First-principles data

lanthanum thallium iodide LaTlI (P-3m1), ultrathin sheet, 2 layers by GW (G0W0@PBEsol) -> calculated energy band gap 0.5 eV
Sr-Mg-Sn compound Sr2MgSn (Fm-3m) by r²SCAN+D3(BJ)-ATM -> calculated energy band gap 0.0 eV
cesium thallium manganese chloride Cs2TlMnCl6, thin (110)-oriented layer, about 8 Å thick (on the ordered crystal's own axes), with F for the outermost Cl by HSE06 -> calculated energy band gap 2.3 eV
In8Ga4Sb5P7 (C2) by HSE06 -> calculated energy band gap 0.6 eV
Zr-Pd-Ga compound Zr2PdGa (P4/mmm), (110) face, 8.5 Å film by PBEsol -> calculated energy band gap 0.0 eV
rhombohedral BaTiO3 (R3m) by HSE06 -> calculated energy band gap 4.1 eV; vs lab value: BaTiO3 (tetragonal, P4mm): band gap = 3.3 eV
FeAs4 (C2/m), (001) surface, 4.6 Å film by rev-vdW-DF2 -> calculated energy band gap 0.0 eV
rubidium sodium tantalum selenide RbNa2TaSe4 (I-42m) by HSE06 -> calculated energy band gap 2.9 eV
Nb-W-Mo compound NbW2Mo3 (Cmmm) by HISS -> calculated energy band gap 0.0 eV
yttrium platinum phosphide Y2Pt6P (R-3m), (10-11) face, 14.0 Å film by HISS -> calculated energy band gap 0.0 eV
La-Pd-Au-In compound LaPdAuIn (R3m), (11-20) face, 7.1 Å film by optB88-vdW -> calculated energy band gap 0.0 eV
manganese cobalt silicide Mn3Co3Si2 (R3m), (11-20) face, 7.9 Å film by HSE06 -> calculated energy band gap 0.0 eV
MgTaRuIr (F-43m) by HSE06 -> calculated energy band gap 0.5 eV
Sr3CaS4 (P4/mmm) by HSE06 -> calculated energy band gap 3.4 eV
Zr-Co-Sn compound Zr2Co2Sn (Cmmm), (110) face, 3.7 Å film by v2-sregTM -> calculated energy band gap 0.0 eV
La-Pd-Zn compound La2Pd2Zn (C2/m) by HSE06 -> calculated energy band gap 0.0 eV
rock-salt CrN (Fm-3m), (001) surface, 18.2 Å film by HSE06 (remark: not the ground state) -> calculated energy band gap 0.0 eV
Ca-Mg-La compound CaMgLa2 (P4/mmm), (110) face, 8.5 Å film by WC -> calculated energy band gap 0.0 eV
Mg3BN3 (P4/mmm), (110) face, 10.9 Å film by HSE12s -> calculated energy band gap 1.5 eV
Hf-Nb-Zn compound Hf2Nb2Zn (I4/mmm) by HSEsol -> calculated energy band gap 0.0 eV
V-Mn-Al compound VMnAl2 (F-43m), (110) face, 12.4 Å film by HSE06 (remark: doubtful) -> calculated energy band gap 0.0 eV
Ba-Au-Ga compound Ba2Au5Ga (I4mm) by r²SCAN-L -> calculated energy band gap 0.0 eV
lanthanum yttrium arsenide La5YAs6 (C2/m), (010) face, 19.3 Å film by HSE06 -> calculated energy band gap 0.0 eV
ordered MgSe0.8Te0.2 (I-4m2), (100) face, 8.6 Å film by r²SCAN -> calculated energy band gap 2.7 eV
Hg3CdSeSTe2 (Pm) by HSE03 -> calculated energy band gap 0.0 eV
potassium rhodium selenide KRhSe2 (P-3m1), (10-10) face, 16.5 Å film by LAK -> calculated energy band gap 0.9 eV
tantalum tungsten carbide Ta4WC5, thin (100)-oriented layer, about 14 Å thick ({211} on the underlying cubic axes), with Hf for the outermost Ta by r²SCAN -> calculated energy band gap 0.0 eV
Sr-Ca-Zn compound Sr2Ca3Zn2 (C2/m) by HSE06 -> calculated energy band gap 0.0 eV
Hf2CrRh (P4/mmm), (110) surface, 9.0 Å film by HISS -> calculated energy band gap 0.0 eV
Zr-Au-Cu-Ni compound ZrAuCuNi3 (R3m) by HLE17 -> calculated energy band gap 0.0 eV
Zr2N2S (P-3m1), (11-20) surface, 5.4 Å film by HSE03 -> calculated energy band gap 1.5 eV; vs lab value: Zr2N2S (P63/mmc): optical gap = 2.9 eV (film, nanostructure, 99 nm, ellipsometry)
La-Ir compound La3Ir (Pnma), (100) face, 11.0 Å film by HSEsol+SOC -> calculated energy band gap 0.0 eV